Computed values

r2SCAN+D4 gives LiZn$_2$GaS$_4$ (lithium zinc gallium sulfide) [I-42m] (remark: without LO-TO splitting) a highest Γ-point phonon frequency of 409 cm-1.
DFT (PBEsol) gives B20 nickel monosilicide (remark: without LO-TO splitting) a highest Γ-point phonon frequency of 383 cm-1. As measured, NiSi (Pnma) has a highest zone-centre phonon of 398 cm⁻¹ (film, Raman scattering at room temperature).
DFT (PBEsol) gives MgBePb$_2$P$_4$ (magnesium beryllium lead phosphide) [I-4] (remark: without LO-TO splitting) a highest Γ-point phonon frequency of 558 cm-1.
DFT (PBEsol) predicts that AuAg2 [C2/m] (-0.75% biaxial strain in the (001) plane) (remark: without LO-TO splitting) has a highest Γ-point phonon frequency of 173 cm-1.
PET-OMAD-S+D3(BJ) (machine-learned potential) gives GaAl$_2$NP$_2$ [Imm2] (remark: without LO-TO splitting) a highest Γ-point phonon frequency of 703 cm-1.
DFT (PBEsol) predicts that MgBeGe2P4 [I-4] (-3.6% biaxial strain in the (001) plane, other dimensions held) (remark: without LO-TO splitting) has a highest Γ-point phonon frequency of 611 cm-1.
hybrid DFT (HSE06) predicts that TiMoSi$_2$C$_4$ [P3m1] (at p = 12 GPa) (remark: without LO-TO splitting) has a highest Γ-point phonon frequency of 852 cm-1.
r2SCAN+rVV10 predicts that SnHgSe$_2$ (tin mercury selenide) [R3m] (remark: without LO-TO splitting) has a highest Γ-point phonon frequency of 200 cm-1.
AM05 predicts that SrAuAs (strontium gold arsenide) [P-6m2] (fixed SrAuP cell) (remark: without LO-TO splitting) has a highest Γ-point phonon frequency of 226 cm-1.
hybrid DFT (HSE06) predicts that intermetallic PtNi$_5$ [P-6m2] ((0001) in-plane biaxial strain of -0.75%) (remark: doubtful: the run may have ended in a false, metastable or unconverged electronic or spin state; without LO-TO splitting) has a highest Γ-point phonon frequency of 355 cm-1.
hybrid DFT (HSE06) predicts that Mg$_3$Zn$_3$S$_2$Se$_4$ [Cm] (under uniaxial strain of +2% in the [010] direction) (remark: without LO-TO splitting) has a highest Γ-point phonon frequency of 341 cm-1.
SG4 gives YSbO$_3$ [R3m] (at p = 1.5 GPa) (remark: without LO-TO splitting) a highest Γ-point phonon frequency of 672 cm-1.
PET-OMat-S (machine-learned potential) predicts that molybdenum monophosphide [P6$_3$/mmc] (remark: without LO-TO splitting) has a highest Γ-point phonon frequency of 450 cm-1. In the lab, MoP (P-6m2) shows a highest zone-centre phonon of 409 cm⁻¹ (single crystal, Raman at room temperature).
PET-MAD-S 1.6 (machine-learned potential) predicts that Sn$_2$GePb$_2$ [R-3m] (remark: without LO-TO splitting) has a highest Γ-point phonon frequency of 201 cm-1.
DFT (PBEsol) predicts that intermetallic Mg$_6$NiPtPd$_4$ [I4/mmm] (+1.6% strain along the [001] axis, no transverse cell relaxation) (remark: without LO-TO splitting) has a highest Γ-point phonon frequency of 324 cm-1.
DFT (r2SCAN) gives Sn$_2$SeTe [R-3m] (fixed Pb$_2$SeTe cell) (remark: without LO-TO splitting) a highest Γ-point phonon frequency of 132 cm-1.
PET-OMat-S (machine-learned potential) predicts that intermetallic Zr$_5$Cr [P4/mmm] (remark: without LO-TO splitting) has a highest Γ-point phonon frequency of 177 cm-1.
DFT (r2SCAN) predicts that V$_2$SiO$_5$ [I4$_1$/amd] (under uniaxial strain of -3% in the [001] direction) (remark: without LO-TO splitting) has a highest Γ-point phonon frequency of 981 cm-1.
PET-OMat-S (machine-learned potential) gives HfGeSi$_2$O$_8$ [Immm] (remark: without LO-TO splitting) a highest Γ-point phonon frequency of 891 cm-1.
SG4 gives hexagonal diplatinum silicide (remark: without LO-TO splitting) a highest Γ-point phonon frequency of 392 cm-1.
MACE-MPA-0 (machine-learned potential) predicts that AuGaTe$_2$ (gold gallium telluride) [I-42d] (remark: without LO-TO splitting) has a highest Γ-point phonon frequency of 181 cm-1.
rVV10 predicts that Bi2Te3-type diindium tritelluride [R-3m] (remark: without LO-TO splitting) has a highest Γ-point phonon frequency of 133 cm-1.
hybrid DFT (HSE06) gives CaGaH$_5$ (calcium gallium hydride) [P2$_1$] ((001) in-plane biaxial strain of +2%) (remark: without LO-TO splitting) a highest Γ-point phonon frequency of 1944 cm-1.
PBEsol+D3(BJ) gives Li$_2$CaCl$_2$Br$_2$ [Cmmm] (remark: without LO-TO splitting) a highest Γ-point phonon frequency of 344 cm-1.